Calculated properties

## tetragonal TlAsO3 [P-42_1c], no spin
r2SCAN+rVV10 results
theoretical energy gap: 2.82 eV

## orthorhombic AuTe2I [Pmma]
r2SCAN+D3 results
mean atomic volume: 31.0 A^3/atom
observed: volume 30.24 Å³/atom (diffraction)

## orthorhombic TlCuMnS2 [Cccm]
r2SCAN results
calculated density: 6.25 g/cm³
signed distance to the hull of all other phases (positive above): 7 meV atom⁻¹
crystal binding energy relative to isolated atoms: 3.69 eV per atom

## orthorhombic CsVMnAs2 [Cccm]
r2SCAN+rVV10 results
mean atomic volume: 25.9 A^3/atom